DFT results

crystal	symmetry	system	experiment	functional	theoretical electronic band gap [eV]
wurtzite GaAs	P63mc	(10-10) surface, 3.5 Å film	bulk GaAs (sphalerite, F-43m): band gap = 1.42 eV (298 K)	HSE06@PBE	2.27
Al	-	(001) film, about 10 Å thick	-	PBEsol+SOC	0.00
LiF	Fm-3m	(001) surface, 4.0 Å film	bulk LiF (Fm-3m): band gap = 13.6 eV (direct, at zone centre)	GGA-PBEsol	6.89
Al$_5$NP$_4$(100)	Imm2	3.7 Å slab	-	GGA-PBE	2.15
dilithium telluride	-	(111) slab, thickness t ≈ 11 Å	-	GGA-PBEsol	2.76
Cd5HgSeTe5	P1	-	-	GGA-PBEsol	0.24
HfZrSe2Te2	P2/m	sheet, 2 layers	-	HSE	0.00
Hf4Se3S5	Cm	-	-	PBE+D3(BJ)	0.51
Hg$_3$S$_2$Te(11$\bar{2}$0)	P3m1	8.8 Å slab	-	GGA-PBE	0.74
B2 TiRu(110)	Pm$\bar{3}$m	6.5 Å slab	bulk TiRu (B2, Pm-3m): band gap = 0 eV (a metal, no gap)	GGA-PBEsol	0.00
SnGe$_2$S$_5$O	P1	-	-	HSE06@PBE	2.62
cubic strontium difluoride(110)	Fm$\bar{3}$m	8.2 Å slab	-	GGA-PBEsol	5.69
Y$_2$GaAlN$_4$(010)	Cm	5.2 Å slab	-	HSE06@PBE	2.18
zinc silicon nitride(11$\bar{2}$0)	P3m1	4.6 Å slab	-	PBE0@PBE	3.24
Li2AgP	P63/mmc	(0001) surface, 19.0 Å film	-	GGA-PBEsol	0.00
2H-carborundum(10$\bar{1}$0)	-	16.0 Å film with H-terminated surfaces	bulk SiC (2H, P63mc): band gap = 3.3 eV (indirect)	HSE	3.48
HfZr$_2$TiO$_8$	I$\bar{4}$2m	-	-	r²SCAN+rVV10	3.86
GaAlO$_3$	R$\bar{3}$	-	GaAlO3 (alloy, R-3c): band gap = 6.45 eV (film, XPS energy-loss onset)	HSE06@PBE	5.47
zinc monoxide(10$\bar{1}$0)	-	11.4 Å slab	bulk ZnO (wurtzite, P63mc): band gap = 3.4 eV (300 K)	HSE	2.45
trigonal Te	P3121	(0001) surface, 4.0 Å film	bulk Te (P3121): band gap = 0.33 eV (298 K)	LAK	0.00
In5GaAs2N4	Cm	-	-	HSE06+D3(BJ)	0.00
barium tellurite	P2$_1$/m	-	band gap = 3.7 eV (powder, diffuse reflectance)	HSE	3.54
HfZrC$_2$(110)	P4/mmm	6.9 Å slab	-	DFT-LDA	0.00
InGa$_5$Al$_2$As$_8$	Pm	-	-	HSE06@PBE	1.31